Crystal; Symmetry; System; Functional; Remark; Result; experiment
Y4MnCuTi2O12; P-1; -4.5% biaxial strain in the (001) plane; PBE; -; total magnetic moment per atom 0.21 μB/atom; -
ZnAl₂O₄; -; two-dimensional crystal; HSE06@PBE; -; CBM depth below vacuum 2.51 eV; -
rhombohedral Al₄C₃; R3̄m; +3% biaxial strain in the (0001) plane; PBE; -; lattice strain perpendicular to the (0001) planes -0.848 %; -
Cr3Si-type V₃Ge; -; on the lattice of V3Si; PBE; -; "mean nearest-neighbour (NN) spacing 2.421 angstrom; mean bond length between the Ge site and its 12 nearest neighbours 2.629 angstrom"; -
ScNbN₂Br₂; P6̄m2; -; RPBE+SOC; -; density of states within about 0.2 eV of the Fermi energy 0.732 states/eV per atom; -
MgZnNBr; R3m; -; r²SCAN+D3(BJ); -; volume 14.7 Å³/atom; -
In₃Na₅O₄; I4/mmm; -; SevenNet-0 (machine-learned potential); -; lowest ω_opt(Γ) (< 0 if imaginary) -90.15 1/cm; -
KAuO₂; Cmcm; on the lattice of KCuO2; PBEsol; without LO-TO splitting; highest Γ-point phonon frequency 646 1/cm; -
PtSe₂; -; two-dimensional crystal, +0.5% uniaxial strain in its plane, at right angles to a shortest lattice vector; HSEsol; -; theoretical min. direct gap 2.179 eV; -
Sr₅Ni₂Cr₃O₁₄; C2/m; -; PBE+U; -; total magnetic moment per atom 0.17 μB/atom; -
ordered ZnGa₀.₅Al₁.₅O₄; Cm; -; PBE; -; theoretical band gap 2.22 eV; -
BeLa₂As₂Te; P6̄m2; -; HSE06; -; theoretical min. direct gap 2.184 eV; -
murashkoite (FeP); -; +3% biaxial strain in the (001) plane; PBEsol; doubtful; density of states within about 0.2 eV of the Fermi energy 0.314 states/eV per atom; -
GaN; P6₃/mmc; -; PBE0@PBE; -; theoretical band gap 3.22 eV; GaN (wurtzite, P63mc): band gap 3.4 eV (optical)
Ti₃Pt₂CuAl₆; Imm2; +3% biaxial strain in the (010) plane; PET-OMAD-S (machine-learned potential); -; volume 15.2 Å³/atom; -
ferroelectric orthorhombic HfO₂; -; +0.8% biaxial strain in the (010) plane; PBEsol; -; "lattice constant a 5.246 angstrom; b-axis length 4.969 angstrom; lattice parameter c 5.061 angstrom; theoretical density 10.60 g/cc; mean nearest-neighbour (NN) spacing 2.055 angstrom; distance from oxygen to the closest atom in its first coordination shell 2.025 angstrom"; unstrained HfO2 (tetragonal, P42/nmc): density 10.01 g/cm³ (high-temperature phase)
AlB3Sb4; P-43m; +4.5% shear strain between [001] and [110]; B3PW91; doubtful: it includes the strain energy of another functional's geometry; energy relative to the unstrained structure 10.02 meV atom⁻¹; -
InGe; F-43m; at 4 GPa; vdW-DF-C09; -; volume 27.2 Å³/atom; -
Zr₄WC₅; R3̄m; -1% biaxial strain in the (0001) plane; PBEsol; -; volume 12.0 Å³/atom; -
ordered Sc₀.₈Al₀.₂N; I4/mmm; -; r2SCAN; -; m_e* 0.25 mₑ; -
double perovskite Ca₂TiSiO₆; -; +4.5% biaxial strain in the (001) plane, other dimensions held; r²SCAN+D3(BJ); -; m_e* 1.28 mₑ; -
ZrNbTi2Si4; Pmm2; -; r2SCAN; -; density of states within about 0.2 eV of the Fermi energy 0.519 states/eV per atom; -
BiFe₂SbO₆; Cm; -1% biaxial strain in the (100) plane; PBE; -; "longest center-to-vertex distance in the Sb coordination polyhedron 2.091 angstrom; lattice strain perpendicular to the (100) planes 0.264 %"; -
Nb₃W₂Si₃; P6₃/mcm; -; PBEsol; -; density of states within about 0.4 eV of the Fermi energy 0.698 states/eV per atom; -